Crystal, Symmetry, System, measured, Theory, Remark, Result
half-Heusler HfCoBi, F-43m, -, -, r²SCAN+rVV10, -, density 12.89 g/cm³; energy above competing phases -66 meV/atom; cohesive energy 5.08 eV/atom
Li3MgGeP3, Cm, -, -, TASK, -, computed excess of the least direct gap over the band gap in TASK 0.10 eV
Ruddlesden–Popper BaLa2In2O7, -, -, volume = 15.18 Å³/atom (diffraction), HSE06, -, volume 15.2 Å³ per atom
PrNiSi, I41md, -, -, r2SCAN, -, energy of formation -0.73 eV per atom
InSn, P4/mmm, (112) surface, -, r²SCAN+rVV10, -, work function 4.09 eV
Sc4N3, Pm-3m, -, -, r2SCAN, -, energy of formation -1.80 eV per atom
InPS4, I-4, -, volume = 23.87 Å³/atom (diffraction), LDA, -, volume 22.6 Å³ per atom
Hg3Te2I2, I213, (110) surface, -, r²SCAN+rVV10, may be polar, surface energy 0.37 J/m²
Ba12CoHf10TaO36, R3m, -, -, r²SCAN+rVV10, -, density 8.16 g/cm³; energy above competing phases 18 meV/atom; cohesive energy 7.06 eV/atom
LiHgTiNbO6 (10-1) surface, Pc, -, -, r2SCAN, -, surface energy 0.89 J/m²
Nd2CdTe4, Fd-3m, temperature: 300, -, "Boltzmann equation in PET-OMat, on a structure that the potential relaxed and DFT didn't", -, share of the lattice thermal conductivity that is tunnelling between modes at 300 K by the Boltzmann equation in a learned potential 9.26 %; share of the heat-carrying phonons' scattering that is by four-phonon collisions at 300 K by the Boltzmann equation in a learned potential 11.1 %; free path beyond which half of the heat is carried at 300 K by the Boltzmann equation in a learned potential 45.0 nm; lattice thermal conductivity along a at 300 K by the Boltzmann equation in a learned potential 1.23 W/(m K); lattice thermal conductivity along b at 300 K by the Boltzmann equation in a learned potential 1.23 W/(m K); lattice thermal conductivity along c at 300 K by the Boltzmann equation in a learned potential 1.23 W/(m K)
Y2Si2O7 (yttrium disilicate), Fd-3m, -, "Y2Si2O7 (C2/m): shear modulus = 65 GPa, Young's modulus = 170 GPa", r2SCAN, -, shear modulus 143 GPa; Young's modulus 360 GPa
ordered Ge0.25Si0.75O2, P3221, -, -, r2SCAN, -, net moment 0.00 μB per atom
Pb2MgS3, P4/mmm, -, -, r²SCAN+rVV10, -, energy of formation -0.89 eV per atom
chalcopyrite ZnGeSb2 (213) surface, -, -, -, r2SCAN, may be polar, surface energy 0.65 J/m²
MgTiN2, I-42d, -, -, r2SCAN, -, energy of formation -1.44 eV per atom